With DFT-PBE, we obtain for Sr2InNbO6 in P4/mmm a calculated band gap of 0.16 eV.
Calculations on SnSiO4 in P2 with HSE06@PBE yield a calculated band gap of 4.05 eV.
Calculations on Ru2PtIrSi4 in Pm with DFT-PBEsol yield a calculated band gap of 0.00 eV.
Calculations on Se1 Te1 W1 in No. 62 with DFT-PBE yield a calculated band gap of 0.94 eV.
With PBEsol+D3(BJ), we obtain for Ga2AlNAs2 in P3m1 (+0.75% biaxial strain in the (0001) plane) a calculated band gap of 0.00 eV.
With DFT-PBEsol, we obtain for calcite-type NaNO3 ((0001) plane strained biaxially by -0.75%) a calculated band gap of 2.99 eV.
Calculations on SnMgSiGeN4 in Cm (+2% biaxial strain in the (001) plane) with DFT (LDA) yield a calculated band gap of 1.06 eV.
With DFT-PBEsol, we obtain for Co1 Pb2 Se4 Zn1 in No. 123 a calculated band gap of 0.00 eV.
Calculations on Mg1 Na2 O4 Si1 in No. 20 with DFT-PBEsol yield a calculated band gap of 3.66 eV.
With PBE0@PBE, we obtain for Bi1 Se1 Te1 Tl1 in No. 160 a calculated band gap of 0.86 eV.
Calculations on La1 Lu1 O3 in No. 156 (-1% [0001] uniaxial strain) with PBE0@PBE (remark: doubtful: the k-points may have missed a band edge, or a crossing of bands) yield a calculated band gap of 6.80 eV. In the lab, unstrained La1 Lu1 O3 (perovskite, Pnma) shows an optical gap of 5.6 eV.
With HSE03, we obtain for Al1 In2 O6 Sc1 in No. 146 a calculated band gap of 3.85 eV.
Calculations on O4 Sc1 Ta1 in No. 65 with DFT-r2SCAN yield a calculated band gap of 2.76 eV.
With DFT-PBE, we obtain for O6 Pb1 Sn1 Sr1 Zr1 in No. 6 a calculated band gap of 2.36 eV.
Calculations on Pb1 Si2 in No. 156 (fixed SnSi2 cell) with DFT-PBEsol yield a calculated band gap of 0.00 eV.
With PBE+D3, we obtain for La2LuAlO6 in C2/m a calculated band gap of 3.72 eV.
Calculations on Ge1 Pd1 Ru5 Si5 in No. 99 with DFT-PBEsol yield a calculated band gap of 0.00 eV.
With HSE06@PBE, we obtain for beta-Si3N4 (+1.6% [0001] uniaxial strain) a calculated band gap of 5.36 eV. Experiment gives unstrained Si3N4 (amorphous) a band gap of 5.0 eV (stoichiometric).
With DFT-PBEsol, we obtain for Cs2LiGaCl6 in P4/mmm a calculated band gap of 0.62 eV.
With PW91, we obtain for Hf1 Mg1 O12 Sc6 in No. 5 ((001) plane strained biaxially by -1%) a calculated band gap of 3.85 eV.
With DFT-PBE, we obtain for InAl2PAs2 in I-4m2 a calculated band gap of 1.22 eV.
Calculations on a sheet of BiSbSeTe2 with DFT-PBEsol yield a calculated band gap of 0.83 eV.
Calculations on As1 Bi1 In3 P1 in No. 6 (fixed In3PAsSb cell) with rSCAN yield a calculated band gap of 0.00 eV.
With DFT-PBE, we obtain for PtCu2Al in C2/m (-1% uniaxial strain along [100]) a calculated band gap of 0.00 eV.
With WC, we obtain for MnS in P63/mmc (at 3 GPa) a calculated band gap of 0.00 eV.
With DFT (LDA), we obtain for Re1 S1 Sn1 Te3 in No. 156 a calculated band gap of 0.00 eV.
With DFT-r2SCAN, we obtain for Pb1 Se1 Te1 Zn1 in No. 160 a calculated band gap of 1.07 eV.
Calculations on C2 Cs2 Pt1 in No. 164 with optB88-vdW yield a calculated band gap of 1.24 eV.
Calculations on HfGeO4 in Cmmm with DFT-PBEsol yield a calculated band gap of 1.44 eV.
Calculations on spinel CdCr2S4 in No. 227 (NSP calculation) with PW91 yield a calculated band gap of 0.00 eV. In experiments on CdCr2S4 (spinel, Fd-3m), the optical gap is 1.6 eV (298 K).
Calculations on Sr2ZnWO6 in P21/c with HSE06@PBE (remark: doubtful: the step to a band edge, which was taken from another method's bands, may not hold here) yield a calculated band gap of 4.98 eV.
With DFT-PBEsol, we obtain for matlockite PbFCl (at 2 gigapascals) a calculated band gap of 3.35 eV. Experimentally, PbFCl (P4/nmm) at ambient pressure has a band gap of 5.2 eV (single crystal, reflection spectroscopy).